DFT results

formula	symmetry	functional	maximum local spin moment [Bohr magnetons]	measured
Cu2MnGeS4	Pmn21	vdW-DF	4.287	ordered moment = 4.3 μB (for Mn, neutron diffraction)
CoC4N2H8O4	C2/m	SCAN+rVV10	2.699	-